DFT results

| compound | symmetry | functional | equilibrium volume predicted by a machine-learned interatomic potential [A^3/atom] | E$_{f}$ (MLIP energies, MLIP-relaxed geometries) [eV atom⁻¹] | formation energy with respect to competing phases, with relaxations and energies from the same ML interatomic potential [meV atom⁻¹] | measured |
|---|---|---|---|---|---|---|
| orthorhombic K$_{4}$Ag$_{6}$Hg$_{2}$S$_{7}$ | Fmm2, No. 42 | the learned potential PET-MAD, at its own relaxed structure and not DFT's | 24.99 | -0.553 | 67 | - |
| monoclinic K$_{2}$CoBr$_{3}$F | Cm, No. 8 | the learned potential PET-OMATPES, at its own relaxed structure and not DFT's | 34.45 | -1.737 | 65 | - |
| Cs2TlFeO4 | C2221 | the learned potential PET-OMATPES, at its own relaxed structure and not DFT's | 20.61 | -1.372 | 15 | - |
| hexagonal CsCr$_{3}$Te$_{3}$ | P6$_{3}$/m, No. 176 | the learned potential PET-OMATPES, at its own relaxed structure and not DFT's | 27.54 | -0.489 | 177 | - |
| cubic Lu$_{3}$Au$_{4}$Al$_{2}$Ge$_{3}$ | P-43m, No. 215 | the learned potential PET-MAD, at its own relaxed structure and not DFT's | 21.21 | -0.550 | 161 | - |
| orthorhombic CrGeF$_{7}$ | Imma, No. 74 | the learned potential PET-OMATPES, at its own relaxed structure and not DFT's | 13.00 | -2.794 | -3 | - |
| KPaOF4 | C2/m | the learned potential PET-MAD, at its own relaxed structure and not DFT's | 17.37 | -3.844 | 10 | - |
| cubic RbGa$_{3}$As$_{3}$ | Pm-3n, No. 223 | the learned potential PET-MAD, at its own relaxed structure and not DFT's | 25.70 | -0.408 | 87 | - |
| La2CoO4 | Ibam | the learned potential PET-OMATPES, at its own relaxed structure and not DFT's | 19.88 | -2.779 | 203 | La2CoO4 (Cmce): volume = 13.50 Å³/atom (diffraction) |
| hexagonal MnIrAl | P6$_{3}$/mmc, No. 194 | the learned potential PET-OMATPES, at its own relaxed structure and not DFT's | 14.28 | -0.676 | 51 | - |
| K2NiAs2 | Cmcm | the learned potential PET-OMATPES, at its own relaxed structure and not DFT's | 25.32 | -0.398 | 171 | volume = 26.32 Å³/atom (diffraction) |
| orthorhombic Rh$_{5}$Pd$_{2}$As$_{2}$ | Cmcm, No. 63 | the learned potential PET-MAD, at its own relaxed structure and not DFT's | 15.12 | -0.260 | 83 | - |